DFT results

Task: estimate the r2SCAN+SOC result for a neutral vacancy on the Ge sublattice (site 2 of 3) in Au<sub>3</sub>NiLa<sub>2</sub>Ge<sub>4</sub> (P-4m2) (30-atom simulation cell).
Answer: N(E) within ~0.4 eV of E<sub>F</sub> 0.489 states/eV per atom

Q: What does PBEsol+SOC give for an As substitutional on In in α′-InAg<sub>3</sub> (Pm-3m) (1 out of 8)?
A: The energy of substitution is 0.60 eV.

Q: What does HSE06 give for a Ru substitutional on Ga in Ga<sub>2</sub>Te<sub>5</sub> (I4/m) (1 out of 8)?
A: The theoretical maximum bandgap in the neighbourhood of the Fermi energy is 0.772 eV and the theoretical energy of the lowest unoccupied state relative to the highest occupied state is 0.000 eV.
Experimentally, Ga2Te5 (I4/m) has a smallest direct gap of 1.36 eV (film, optical absorption corrected for scattering).

Task: estimate the LDA result for a (110) slab of CoRb<sub>3</sub>H<sub>6</sub> (Fm-3m) (11.9 Å thick) (remark: doubtful: it includes the strain energy of another functional's geometry).
Answer: surface energy γ 0.42 J/m²